Computed values

Crystal  Symmetry  System  observed  Functional  Remark  Result
K5PdAgO2  P4/mmm, no. 123  -  -  DFT (LDA)  doubtful: it includes the strain energy of another functional's geometry  ΔHf -0.72 eV per atom
ordered Zr0.5Ti2.5S4  Cmmm, no. 65  uniaxially strained by -3% along [001]  -  DFT (r2SCAN)  -  computed E_gap 0.00 eV
Ce2Pt4ZnSn3  P-4m2, no. 115  -  -  DFT (PBEsol)  -  length of lattice vector a 4.413 Å; lattice parameter c 10.74 Å; crystal density 11.77 g/cc; average distance from each atom to its closest neighbor 2.740 Å
MnAu4Mg3  I4/mmm, no. 139  -  -  DFT (r2SCAN)  -  average volume per atom 17.2 Å³/atom
YCuSnS3  P2_1/m, no. 11  -  -  DFT (LDA)  doubtful: it includes the strain energy of another functional's geometry  ΔHf -1.17 eV per atom
Mg4HfAg5  P4/mmm  -  -  PET-OMat-S (machine-learned potential)  -  average volume per atom 18.7 Å³/atom
TiAu4  Pnma  +0.75% biaxial strain in the (001) plane  -  DFT (r2SCAN)  -  d_max from Au to its first coordination shell 3.003 Å; lattice strain perpendicular to the (001) planes -0.637 %
Nb8Sn3AuC4  Imm2, no. 44  1.5 GPa  -  DFT (r2SCAN)  -  average volume per atom 15.5 Å³/atom
HfCu4Zn  F-43m, no. 216  -  -  DFT (r2SCAN)  -  Poisson's ratio (Voigt–Reuss–Hill average) 0.301; longitudinal wave speed cL in a polycrystal 4.930 km s⁻¹; isotropic aggregate VS 2.631 km s⁻¹; Debye temperature from elastic constants 367.6 K
InGaMgS4  R3m, no. 160  -  -  DFT (PBEsol)  -  Debye temperature from elastic constants 245.8 K
Sr3Ag4Si2  C2/m, no. 12  at the lattice parameters of Sr3Zn4Si2  -  DFT (r2SCAN)  -  average distance from each atom to its closest neighbor 2.716 Å; average distance from the Ag site to its 3 nearest neighbors 2.566 Å
C2N4O4S3  C2/c, no. 15  (001) in-plane biaxial strain of -3%, no out-of-plane cell relaxation  -  rVV10  -  computed E_gap 1.43 eV
CdCu4In  F-43m, no. 216  -  -  DFT (PBEsol)  -  computed E_gap 0.00 eV
Mn2Hf2CSi2  I4/mmm, no. 139  FM state  -  hybrid DFT (HSE06)  -  D(E) averaged from about 0.4 eV below to about 0.4 eV above EF 0.353 states/eV per atom; spin polarization near EF 8.71 %; maximum local spin moment 1.585 Bohr magnetons
V4ZnC2As  P-6m2, no. 187  uniaxially strained by -1.5% along [11-20]  -  DFT (PBEsol)  -  D(E) averaged from about 0.2 eV below to about 0.2 eV above EF 0.526 states/eV per atom; strain energy 2.392 meV per atom; stress along the uniaxial loading direction (positive for tension) -4.489 GPa
Zr2V2B3  C2/m, no. 12  (010) in-plane biaxial strain of +2%  -  DFT (r2SCAN)  -  d_max from V to its first coordination shell 2.142 Å; lattice strain perpendicular to the (010) planes -1.224 %
Al2B6N5P3  P3m1  +1% uniaxial strain along [1-100]  -  DFT (r2SCAN)  -  average strain perpendicular to the loading direction -0.234 %
gray As  R-3m, no. 166  (0001) in-plane biaxial strain of +2.4%  unstrained As (R-3m): volume 21.33 Å³/atom (78 K, diffraction)  DFT (LDA)  -  average volume per atom 20.9 Å³/atom
ZrMnZn3Hg  R3m, no. 160  [0001] axis strained by +2.4%, remaining dimensions unchanged  -  MVS  -  net magnetization 0.32 μ_B/atom
α-SrSiO3  -  uniaxially strained by -1.2% along [010]  -  DFT (r2SCAN)  doubtful  reciprocal of the direction-averaged inverse hole effective mass 4.036 m_0
FeBiO4  I4_1/a, no. 88  3 GPa  -  DFT (r2SCAN)  -  net magnetization 0.50 μ_B/atom
Ta3W2  C2/m, no. 12  -  Ta0.60W0.40 (alloy, A2 (bcc), Im-3m): Debye temperature 291 K (calorimetric, low-temperature limit); Ta0.6W0.4 (alloy, Im-3m): Young's modulus 290 GPa (polycrystal, powder metallurgy, read from smoothed curve)  PET-OMat-S (machine-learned potential)  -  Hill shear modulus 59.28 GPa; Young's modulus (Voigt–Reuss–Hill average) 163.3 GPa; Poisson's ratio (Voigt–Reuss–Hill average) 0.378; longitudinal wave speed cL in a polycrystal 4.156 km s⁻¹; isotropic aggregate VS 1.842 km s⁻¹; Debye temperature from elastic constants 239.3 K
CsCl-type BaS  -  3 GPa  BaS (Fm-3m) at ambient pressure: volume 32.58 Å³/atom (diffraction)  hybrid DFT (HSE06)  -  average volume per atom 26.4 Å³/atom
Hf7Mo  P4/mmm, no. 123  -  -  hybrid DFT (HSE06)  -  ΔHf 0.12 eV per atom